Calculated properties

Compound, Symmetry, System, Theory, Remark, Atomic volume [Å^3/atom], expt.
monoclinic Co4Cu3Al, Cm, -, EAM (force field), -, 12.0, -
In2Ga4AlP7, R3m, -, r2SCAN meta-GGA, -, 21.8, -
FeSCl7, P1, -, PET-OMat-S+D3(BJ) (machine-learned potential), -, 26.2, -
tetragonal Sr2Ca2Sb2S, I4/mmm, -, HSE06 hybrid DFT, -, 33.0, -
hexagonal Co4PdNi, P-6m2, -, DFT (PBEsol), -, 11.3, -
hexagonal Ga2CuAgO4, P-6m2, -, DFT (PBEsol), -, 11.4, -
GaAl2P3, Cc, +2% uniaxial strain along [100], r²SCAN+D3(BJ), -, 20.4, -
orthorhombic TaMn2AlB4, Pmmm, -, r2SCAN meta-GGA, -, 9.6, -
tetragonal PtRhNiAl3, I4/mmm, -, PET-OMAD-S (machine-learned potential), -, 13.0, -
trigonal Au3Ag4Ni2In3, P3m1, -, SevenNet-l3i5 (machine-learned potential), -, 18.2, -
trigonal NaHg2LaP2, P-3m1, -, DFT (PBEsol), -, 23.0, -
rhombohedral HgZn3S2Se2, R3m, -1% isotropic strain within the (0001) plane, r2SCAN meta-GGA, -, 22.3, -
hexagonal ScS (scandium monosulfide), P63/mmc, -, rev-vdW-DF2, -, 17.8, ScS (Fm-3m): volume 17.23 Å³/atom (diffraction)
In3Al3Sb4As2, P3m1, -, r2SCAN meta-GGA, -, 30.0, -
In2Ga3As3Sb2, R3m, -, DFT (PBEsol), -, 27.3, -
Sn4C2TeSe, P-6m2, at 9 GPa, PBEsol+D3(BJ), doubtful: it relaxed to a cell whose proportions differ from the given one's by over 8%, 17.5, -